[r²SCAN] DyFe4Si2 in No. 58, non-spin-polarized: average volume per atom = 13 Å³ per atom
[r2SCAN+rVV10] Y2Rh3In5 in No. 36: B0 = 105 GPa
[r²SCAN] Gd3MgO in No. 221, (110)-oriented surface: surface energy = 1.0 J m-2
[r2SCAN+U] SrFeSbO5 in No. 15: mass per unit volume = 5.22 g cm⁻³, E_hull (compound itself excluded from the hull) = 18 meV per atom
[Meep, on r2SCAN] Sc3IrSi3 in No. 62: wire-grid polarizer extinction ratio at 365 nm = 29.0 dB, transmission of the wire grid at 365 nm = 65 %
[GGA-PBEsol] Sr8Bi5As in No. 82: computed band gap Eg = 0.0 eV
[r²SCAN] pyrite-type rhodium ditelluride, (201)-oriented surface: surface energy = 0.6 J m-2
[r²SCAN] ScCrVSe4 in No. 8: mean free path above which phonons carry half of the heat at 300 K (Boltzmann transport, r²SCAN) = 36.3 nm, four-phonon scattering fraction for heat-carrying modes at 300 K from the Boltzmann transport equation with r2SCAN = 3.8 %
[HSE] CdSnGeAsP in No. 6: computed band gap Eg = 0.0 eV
[r2SCAN+U, with HSE06's ε∞] CaLaFeSnO6 in No. 7: highest Γ-point phonon frequency including LO–TO splitting = 693 cm⁻¹
[r2SCANh] vanadium monoxide in No. 59: average volume per atom = 10 Å³ per atom [expt.: VO (Fm-3m): volume 8.57 Å³/atom (diffraction)]
[Boltzmann equation in r2SCAN+rVV10] MgGa2GeN4 in No. 121: off-diagonal fraction κOD/κL at 300 K (BTE, r2SCAN) = 0.12 %, κL anisotropy (max/min) at 300 K from the r²SCAN phonon BTE = 1.01, r2SCAN BTE phonon thermal conductivity κph in the direction of poorest heat conduction at 300 K = 91.58 W/m-K, mean relative spectral width of the phonon modes at 300 K from Boltzmann transport theory at the r²SCAN level = 0.40 %, r2SCAN BTE lattice thermal conductivity at 300 K, averaged over x, y and z = 91.94 W/m-K, orientationally averaged lattice contribution to the thermal conductivity for a crystallite size of 20 nm at 300 K (vdW-corrected r2SCAN) = 10.67 W/m-K